Computed values

r2SCAN predicts that Hf₂S (space group #194) (-1.2% uniaxial deformation along [112̄0]) has a min. optical phonon freq. at Γ (imag. as negative) of 77.91 cm-1.

HSE06 predicts that CuGa2AsS2 (space group I-4m2) (+2% uniaxial strain along [100]) has a min. optical phonon freq. at Γ (imag. as negative) of 73.90 cm-1.

rVV10 gives Sr2SCl2 (space group R-3m) a min. optical phonon freq. at Γ (imag. as negative) of 69.81 cm-1.

rVV10 predicts that HfVSe2Te2 (space group P2/m) (on the lattice of HfZrSe2Te2) has a min. optical phonon freq. at Γ (imag. as negative) of 60.27 cm-1.

HSE06+D3(BJ) gives MnCaAs (space group #129) (lattice parameters set to BaMnAs values) (remark: doubtful: it relaxed to a cell whose proportions differ from the given one's by over 8%) a min. optical phonon freq. at Γ (imag. as negative) of 84.62 cm-1.

r2SCAN predicts that Li2TlRhO4 (space group P2/m) has a min. optical phonon freq. at Γ (imag. as negative) of -168.1 cm-1, a mean clamped-ion dielectric constant of 6.150 and an orientationally averaged refractive index in the long-wavelength limit of 2.480.

PBEsol gives D022 Al₃Ta a min. optical phonon freq. at Γ (imag. as negative) of 162.8 cm-1.

PBEsol predicts that LiBeAs (space group P4/nmm) (+3% biaxial strain in the (100) plane) has a min. optical phonon freq. at Γ (imag. as negative) of 110.4 cm-1, a Tr(κL)/3 at 300 K of 6.003 W/m-K, a lattice thermal conductivity perpendicular to the c axis at 300 K of 7.884 W/m-K, a phonon thermal conductivity along the c-axis at 300 K of 2.241 W/m-K and a mean κ_lat of the monoisotopic crystal at T = 300 K of 6.011 W/m-K.

r2SCAN predicts that Na2LiPO4 (space group I-42m) has a min. optical phonon freq. at Γ (imag. as negative) of 132.4 cm-1, a mean clamped-ion dielectric constant of 2.266, an orientationally averaged refractive index in the long-wavelength limit of 1.505 and a double refraction (ne − no) of -0.007.

r²SCAN+D3(BJ)-ATM predicts that anatase TiO₂ (+4.5% shear deformation between [001] and [100]) (remark: doubtful: the differences between the cells may be largely numerical noise or rounding) has a min. optical phonon freq. at Γ (imag. as negative) of 140.5 cm-1.

PBEsol gives AlRuTi₄N₂ (space group #187) a min. optical phonon freq. at Γ (imag. as negative) of 67.44 cm-1, a 300 K lattice-scattering resistivity in the basal plane of 43.29 μΩ-cm, a phonon resistivity ρph parallel to c at T = 300 K of 117.4 μΩ-cm, a λep of 0.539 and a 300 K electron mean free path of 3.259 nm.

HSE06 predicts that alpha-Li₃BN₂ (at p = 10 GPa) has a min. optical phonon freq. at Γ (imag. as negative) of 128.5 cm-1.

PBEsol gives CaTiF6 (space group Fm-3m) a min. optical phonon freq. at Γ (imag. as negative) of 14.43 cm-1.

PBEsol gives Hg₂CdMgS₄ (space group #8) a min. optical phonon freq. at Γ (imag. as negative) of 26.52 cm-1.

MACE-MPA-0+D3(BJ) (machine-learned potential) gives RhO₂F₆ (space group #2) (at p = 8 GPa) a min. optical phonon freq. at Γ (imag. as negative) of 77.38 cm-1.

r2SCAN predicts that NiScMg (space group #107) has a min. optical phonon freq. at Γ (imag. as negative) of 180.4 cm-1, a 300 K lattice-scattering resistivity in the basal plane of 17.07 μΩ-cm, a phonon resistivity ρph parallel to c at T = 300 K of 17.76 μΩ-cm, a λep of 0.330 and a 300 K electron mean free path of 8.020 nm.

r2SCAN predicts that rock-salt CrC (+0.8% equibiaxial strain in (110)) has a min. optical phonon freq. at Γ (imag. as negative) of 407.2 cm-1.

r²SCAN+D3(BJ) predicts that cinnabar-type HgSe (space group #154) has a min. optical phonon freq. at Γ (imag. as negative) of 29.97 cm-1.

PBEsol gives SrPtP (space group P63/mmc) a min. optical phonon freq. at Γ (imag. as negative) of 58.85 cm-1.

r2SCAN predicts that hexagonal GeO₂ (+3% equibiaxial strain in (0001)) has a min. optical phonon freq. at Γ (imag. as negative) of 110.2 cm-1, a mean clamped-ion dielectric constant of 2.875, an orientationally averaged refractive index in the long-wavelength limit of 1.696 and a double refraction (ne − no) of 0.010. As measured, unstrained GeO2 (P42/mnm) has an electronic permittivity of 4.4 (along c). As measured, unstrained GeO2 (hexagonal, P3121) has a size of the birefringence of 0.04. As measured, unstrained GeO2 (quartz, P3121) has a refractive index of 1.735.

PBEsol gives PbSrSeO₆ (space group #149) (lattice parameters set to SrPbTeO₆ values) a min. optical phonon freq. at Γ (imag. as negative) of 93.12 cm-1.

r²SCAN+D3(BJ) gives Nb₄Si₃GeSe₄ (space group #121) a min. optical phonon freq. at Γ (imag. as negative) of 92.65 cm-1.

PBEsol gives PbSnSSe (space group Cm) a min. optical phonon freq. at Γ (imag. as negative) of 33.22 cm-1.

PET-MAD-S 1.6+D3(BJ) (machine-learned potential) predicts that In4GeSb2Te (space group I-42m) has a min. optical phonon freq. at Γ (imag. as negative) of 40.58 cm-1.

MACE-MPA-0 (machine-learned potential) predicts that Ga₃SbN₃As (space group #156) has a min. optical phonon freq. at Γ (imag. as negative) of 39.90 cm-1.

rVV10 predicts that HfSnS2Se2 (space group Cm) (-3% uniaxial strain along [001]) has a min. optical phonon freq. at Γ (imag. as negative) of 47.91 cm-1.

PBEsol predicts that Zn₂Mg₃S₃Se₂ (space group #160) (-1.5% uniaxial deformation along [11̄00]) has a min. optical phonon freq. at Γ (imag. as negative) of 30.98 cm-1, a mean clamped-ion dielectric constant of 5.271 and an orientationally averaged refractive index in the long-wavelength limit of 2.296.

PBEsol predicts that half-Heusler BiPdSc has a min. optical phonon freq. at Γ (imag. as negative) of 151.9 cm-1, a Tr(κL)/3 at 300 K of 9.692 W/m-K and a mean κ_lat of the monoisotopic crystal at T = 300 K of 9.770 W/m-K.

PET-MAD-S 1.6 (machine-learned potential) gives Zn₅SSe₃Te (space group #160) a min. optical phonon freq. at Γ (imag. as negative) of 36.97 cm-1, a Tr(κL)/3 at 300 K of 11.80 W/m-K, a lattice thermal conductivity perpendicular to the c axis at 300 K of 13.07 W/m-K, a phonon thermal conductivity along the c-axis at 300 K of 9.265 W/m-K and a mean κ_lat of the monoisotopic crystal at T = 300 K of 12.32 W/m-K.

PBEsol predicts that InNaRb₂I₄ (space group #10) has a min. optical phonon freq. at Γ (imag. as negative) of 22.80 cm-1, a mean clamped-ion dielectric constant of 3.770 and an orientationally averaged refractive index in the long-wavelength limit of 1.942.

HSE12 gives CaMg2Au3 (space group P4/mmm) a min. optical phonon freq. at Γ (imag. as negative) of 52.44 cm-1.

vdW-DF2 predicts that YNa₂AsO₄ (space group #10) has a min. optical phonon freq. at Γ (imag. as negative) of -245.7 cm-1.